Simulation summary

wurtzite AlAs [P63mc]
functional: GGA-PBE
lowest zone-center optical phonon frequency (negative if imaginary): 70.79 cm-1

Ca2 F6 Sr1 [I4/mmm, tetragonal], uniaxially strained by -1.5% along [100]
functional: GGA-PBEsol
c-axis length: 16.74 Å
ρ$_{calc}$: 3.687 g/cm3
avg. NN distance r$_{NN}$: 2.369 Å
shortest Ca nearest-neighbour distance: 2.349 Å
longest Ca–X distance (X = first-shell neighbor): 2.383 Å
mean lateral strain ε$_{lat}$: 0.479 %

Ti2Pt2S4Te3Se, sheet, on the lattice of Sn2Pt2S4Te3Se
functional: GGA-PBEsol
remark: doubtful
average DOS within approximately ±0.2 eV of the Fermi level: 0.286 states/eV per atom

zincblende InP, +2% biaxial strain in (001), no Poisson relaxation
functional: HSE06@PBE
computed E$_g$ (direct): 0.763 eV
measured: unstrained InP (zinc blende, F-43m): band gap = 1.34 eV (300 K)

TaPtS4 [P2/m], at 1 GPa
functional: LDA
V/N: 18.0 A^3/atom

S1 Se1 Sr1 [Cc, monoclinic]
functional: r²SCAN
remark: without LO-TO splitting
top zone-centre optical mode: 348 cm-1

Co2 Ni1 Si6 [P$\bar{3}$m1, trigonal], (0001) biaxial strain, ε = -1%
functional: PET-OMAD-S (machine-learned potential)
E$_{strain}$: 2.636 meV/atom
mean in-plane stress (negative in compression): -3.363 GPa

beta-GaSe
functional: PET-OMat-S+D3(BJ) (machine-learned potential)
V/N: 24.6 A^3/atom
measured: volume = 24.13 Å³/atom (diffraction)

TeSiO4 [Cmmm], on the lattice of TeGeO4
functional: GGA-PBEsol
avg. NN distance r$_{NN}$: 1.918 Å
Si-site bond length averaged over the 6 nearest neighbours: 1.892 Å

Na6AsPO8 [P23], at 5 GPa
functional: r²SCAN
computed E$_g$ (direct): 4.483 eV

Al4HfZrC5 [R3m], at 1.5 GPa
functional: BLYP
average DOS within approximately ±0.4 eV of the Fermi level: 0.150 states/eV per atom

N2 Nb1 Ti1 [P4/mmm, tetragonal]
functional: GGA-PBEsol
ΔH$_f$: -1.58 eV/atom

Pb1 S2 Zn1 [Pmmn, orthorhombic]
functional: HSE06@PBE
computed energy band gap: 0.98 eV

Ba1 O2 S1 Ti1 [Pmm2, orthorhombic], -2.4% biaxial strain in (010), no Poisson relaxation
functional: r²SCAN
computed E$_g$ (direct): 1.850 eV

2H-CuInO$_2$ [P6$_3$/mmc, hexagonal], (0001) biaxial strain, ε = +3.6%
functional: r2SCAN+D3(BJ)
V/N: 14.2 A^3/atom
measured: unstrained CuInO2 (R-3m): volume = 13.60 Å³/atom (diffraction)

Nb2 S7 Sr3 [C2/m, monoclinic], at p = 0.5 GPa
functional: r²SCAN
V/N: 23.5 A^3/atom

Ni3TeO6 [R3]
functional: PBE+U
max. atomic spin moment m$_s$: 1.790 μ_B
measured: ordered moment = 2.03 μB (for Ni, neutron powder diffraction)

Fe1 S1 [Fm$\bar{3}$m, cubic]
functional: HSEsol
remark: not the ground state
max. atomic spin moment m$_s$: 3.626 μ_B
measured: Fe1 S1 (hexagonal): ordered moment = 4 μB (for Fe, neutron diffraction)

Ga2AlN3 [P3m1], +4.5% shear strain between [1-100] and [0001]
functional: GGA-PBE
hole eff. mass (directional harmonic avg.): 0.461 m₀
E$_{strain}$: 6.905 meV/atom
τ: 4.363 GPa

Ge2 Se1 Sn2 Te3 [Pm, monoclinic], +1% biaxial strain in (001), no Poisson relaxation
functional: GW (G₀W₀@PBE)
computed energy band gap: 0.71 eV

Al4 Ni1 Pt3 [R3, rhombohedral], +1% biaxial strain in (0001), no Poisson relaxation
functional: GGA-PBEsol
average DOS within approximately ±0.2 eV of the Fermi level: 0.198 states/eV per atom
E$_{strain}$: 3.796 meV/atom
mean in-plane stress (negative in compression): 4.219 GPa

As2 La1 Li1 V1 [Pmmm, orthorhombic], ISPIN = 1
functional: LDA
computed energy band gap: 0.00 eV

Ga3Al4PAs6 [Cm], +2% biaxial strain in the (100) plane
functional: GGA-PBE
a-axis lattice constant: 13.26 Å
unit-cell edge length b: 4.116 Å
c-axis length: 12.34 Å
ρ$_{calc}$: 3.955 g/cm3
avg. NN distance r$_{NN}$: 2.467 Å
shortest As nearest-neighbour distance: 2.476 Å

Li1 Mg1 P1 [Pnma, orthorhombic]
functional: GGA-PBEsol
K$_0$: 54 GPa